Formula & Symmetry & System & Theory & Calculated direct gap Eg,dir [eV] & experiment \\
\hline
MgY2O4 & I4/mmm & using the MgLa2O4 cell parameters & r²SCAN & 3.426 & - \\
Sr2HfSnO6 & I4/m & - & mBJ & 5.861 & - \\
YAlO3 & R-3 & - & PBE & 4.845 & - \\
ZrTiO4 & Pmn21 & (001)-plane biaxial strain: -1% & PBE & 2.194 & unstrained ZrTiO4 (alloy, Pbcn): band gap = 3.65 eV (diffuse reflectance at room temperature) \\
AgCuSe & Cmcm & shear strain of +3.6% between the [001] and [100] directions & PBEsol0 & 1.304 & - \\
AlIn2Ga3As6 & P31m & - & HSE06 & 0.922 & - \\
B20 RuSi & - & (001) in-plane biaxial strain of +1.5%, no out-of-plane cell relaxation & r²SCAN & 0.395 & unstrained RuSi (P213): band gap = 0.26 eV (electrical transport) \\
CdHgSe2 & P3m1 & (0001) in-plane biaxial strain of +1%, no out-of-plane cell relaxation & HSE06 & 0.546 & - \\